[DFT-PBEsol] Ge2Ir3SiTa3 [P-62m]: V/N = 15.1 Å³ per atom
[HSE12s] Rh3IrAl4 [P4/mmm], at 10 GPa: V/N = 12.5 Å³ per atom
[PBEsol0] BaCaF2 [R-3m]: V/N = 25.5 Å³ per atom
[DFT-PBEsol] Zr6MnAu [Fmmm]: V/N = 19.8 Å³ per atom
[DFT-HSE06] As4CdGa4Se [R3m]: V/N = 23.9 Å³ per atom
[DFT-r2SCAN] B3Cr5 [I4/mcm], -1.5% biaxial strain in the (001) plane: V/N = 8.8 Å³ per atom [experiment: unstrained B3Cr5 (I4/mcm): volume 9.91 Å³/atom (diffraction)]
[PET-MAD-S 1.6 (machine-learned potential)] AlGaK4Li2P4 [I222]: V/N = 23.0 Å³ per atom
[EAM (force field)] AgCuPt8 [P4/m]: V/N = 14.6 Å³ per atom
[PET-OMat-S (machine-learned potential)] M-type lutetium orthotantalate, +1% biaxial strain in the (100) plane: V/N = 12.1 Å³ per atom [experiment: unstrained LuTaO4 (P2/c): volume 11.92 Å³/atom (diffraction)]
[DFT-r2SCAN] AuCuK2Se2 [C2/m], +0.75% biaxial strain in the (010) plane: V/N = 31.5 Å³ per atom
[DFT-r2SCAN] LaNiNb2O7Br [P4/mmm]: V/N = 14.6 Å³ per atom
[r2SCAN+D3(BJ)-ATM] C7H4BrNO [P21], at 4 GPa: V/N = 9.6 Å³ per atom [experiment: C7H4BrNO (P21) at ambient pressure: volume 11.71 Å³/atom (100 K, diffraction)]